Simulation summary

Within PBE+U, orthorhombic ordered Zn₀.₅Cd₀.₅CuF₄ (space group Cmme) (remark: doubtful) is found to have a mean electron mass of 3.81 electron masses.

α-GaPO4 (space group P3121) was studied in SevenNet-0 (machine-learned potential), where its volume equals 13.7 Å³ per atom. Measurements on it find a volume of 12.74 Å³/atom (293 K, diffraction).

A 2D sheet of NbWTe₄ was studied in DFT-PBEsol, where its density of states within about 0.2 eV of the Fermi level equals 0.305 states/eV per atom.

Within DFT-PBE, tetragonal Ni₂Pt (space group I4/mmm) (+0.8% uniaxial strain along [110]) is found to have a lattice constant a of 2.692 Å, a lattice constant c of 10.48 Å, a density of 13.67 g/cm³, a mean distance to the nearest neighbour of 2.522 Å, a shortest distance from Ni to its first shell of neighbours of 2.466 Å and a longest distance from Ni to its first shell of neighbours of 2.692 Å.

orthorhombic W₇Ta (space group Cmmm) was studied in optB88-vdW (remark: doubtful: it includes the strain energy of another functional's geometry), where its energy of formation equals -0.03 eV per atom.

Within PBE+D3(BJ), Ag2ZnPbS4 (space group I-42m) (remark: doubtful) is found to have a density of states within about 0.2 eV of the Fermi level of 0.217 states/eV per atom.

tetragonal NiCoCu (space group I4mm) was studied in DFT-PBEsol, where its density of states within about 0.2 eV of the Fermi level equals 0.912 states/eV per atom, its mean Fermi velocity equals 3.140 10⁵ m/s, its spin polarisation near the Fermi level equals -62.75 % and its largest spin moment on one atom equals 1.614 μB.

BiAsSeTe2 (space group R3m) was studied in PBE+D3(BJ), where its bulk modulus equals 42 GPa.

Within PBEsol+D3(BJ), cubic Mg₃CTe (space group Pm3̄m) (-0.8% biaxial strain in the (001) plane) is found to have a computed smallest direct gap of 0.642 eV.

monoclinic ordered In₀.₅Ga₀.₅AlO₃ (space group Cm) was studied in DFT-PBEsol, where its hole mass (harmonic mean over directions) equals 3.229 m_e.

Within PET-OMat-S (machine-learned potential), 2H-AlN (-1.6% uniaxial strain along [0001]) is found to have a lowest optical phonon at the zone centre (negative if imaginary) of 237.1 cm⁻¹.

hexagonal Ni₃Pt₃Mn₂ (space group P6₃/mmc) was studied in DFT-PBE, where its energy of formation equals -0.21 eV per atom.

Within GW (G₀W₀@PBE), 2H-WSe₂ (remark: doubtful) is found to have a computed band gap of 1.11 eV. Measurements on WSe2 (P63/mmc) find a band gap of 1.3 eV (2H, time-resolved ARPES).

wurtzite CdSe (space group P63mc) was studied in DFT-PBEsol, where its computed smallest direct gap equals 0.542 eV. When it is measured, the band gap is 1.74 eV (300 K).

Within DFT-PBEsol, orthorhombic CrTiB₃ (space group Cmcm) (on the lattice of TiMoB3) is found to have a density of states within about 0.2 eV of the Fermi level of 0.457 states/eV per atom, a spin polarisation near the Fermi level of 40.99 % and a largest spin moment on one atom of 1.278 μB.

Within PBE+D3(BJ), MoSSe (space group P-6m2) (-0.75% biaxial strain in the (0001) plane) is found to have a volume of 18.2 Å³ per atom.